{"formula": "Ba2HgS5", "sg": "Pnma", "xc": "HSE06", "mean atomic volume [A^3/atom]": 28.2, "experiment": "volume 27.67 Å³/atom (293 K, diffraction)"}
{"formula": "RuIn3", "sg": "P42/mnm", "xc": "vdW-DF-cx", "mean atomic volume [A^3/atom]": 22.2}
{"formula": "Cs2KMnF6", "sg": "Fm-3m", "xc": "LDA", "mean atomic volume [A^3/atom]": 16.9}
{"formula": "Sc5Sn3", "sg": "P63/mcm", "xc": "revPBE+D3", "mean atomic volume [A^3/atom]": 22.3, "experiment": "volume 22.85 Å³/atom (diffraction)"}
{"formula": "OsO4", "sg": "C2/c", "xc": "PBEsol", "mean atomic volume [A^3/atom]": 18.3, "experiment": "OsO4 (C2): volume 16.43 Å³/atom (diffraction)"}
{"formula": "ilmenite NaBiO3", "sg": "R-3", "xc": "r²SCAN", "mean atomic volume [A^3/atom]": 14.3, "experiment": "volume 14.30 Å³/atom (diffraction)"}
{"formula": "Ba3MgSb2O9", "sg": "P63/mmc", "xc": "BLYP", "mean atomic volume [A^3/atom]": 15.3, "experiment": "volume 14.21 Å³/atom (diffraction)"}
{"formula": "CsTa3O6(SeO3)2", "sg": "P-3m1", "xc": "revPBE", "mean atomic volume [A^3/atom]": 17.2, "experiment": "volume 15.47 Å³/atom (293 K, diffraction)"}